{"compound": "sphalerite zinc telluride (110) surface", "system": "13.1 Å thin film", "method": "DFT (PBE)", "ionization potential (IP) [eV]": 5.19, "observed": "ionisation energy = 5.75 eV ((110) face)"}
{"compound": "cubic aluminium nitride (110) surface", "space_group": "No. 216", "system": "9.3 Å thin film", "method": "PBE+D3", "ionization potential (IP) [eV]": 5.61, "observed": "AlN (P63mc): ionisation energy = 9.5 eV (air-exposed epitaxial film, unchanged after sputter and anneal, synchrotron ARUPS)"}
{"compound": "rhombohedral magnesium silicon nitride (11-20) surface", "space_group": "No. 160", "system": "9.3 Å thin film", "method": "DFT (r2SCAN)", "ionization potential (IP) [eV]": 4.93}
{"compound": "α-tin(II) oxide", "system": "free-standing 2D crystal, 2 ML", "method": "DFT (PBEsol)", "ionization potential (IP) [eV]": 4.62, "observed": "SnO (P4/nmm): ionisation energy = 4.65 eV (film, p-type, measured in air, photoelectron spectroscopy in air)"}
{"compound": "α-quartz germanium(IV) oxide (0001) surface", "space_group": "No. 152", "system": "9.4 Å thin film", "method": "HSE06@PBE", "ionization potential (IP) [eV]": 9.48}
{"compound": "monoclinic SnPtS2Se2", "space_group": "No. 10", "system": "free-standing 2D crystal, 3 ML", "method": "HSE06@PBE", "ionization potential (IP) [eV]": 6.22}
{"compound": "MgTiO3", "system": "Cl substituting for O in a sheet, 1 in 18", "method": "hybrid DFT (HSE06)", "remark": "doubtful", "ionization potential (IP) [eV]": 3.29}
{"compound": "rhombohedral Sb2SSeTe", "space_group": "No. 160", "system": "free-standing 2D crystal, 1 monolayer", "method": "DFT-LDA", "remark": "doubtful", "ionization potential (IP) [eV]": 5.57}
{"compound": "rhombohedral Na2ReI6", "space_group": "No. 148", "system": "free-standing 2D crystal, 1 monolayer", "method": "rev-vdW-DF2", "ionization potential (IP) [eV]": 6.19}
{"compound": "Mg3F2Br4", "space_group": "I4/mmm", "system": "(100) surface, 11.6 Å film", "method": "WC", "ionization potential (IP) [eV]": 7.12}
{"compound": "cubic cadmium(II) telluride (110) surface", "space_group": "No. 216", "system": "13.6 Å thin film", "method": "DFT-LDA", "ionization potential (IP) [eV]": 5.38, "observed": "ionisation energy = 5.78 eV ((110) face, photothreshold)"}
{"compound": "trigonal Ga2AlP3 (11-20) surface", "space_group": "No. 156", "system": "3.8 Å thin film", "method": "PBE+D3", "ionization potential (IP) [eV]": 5.75}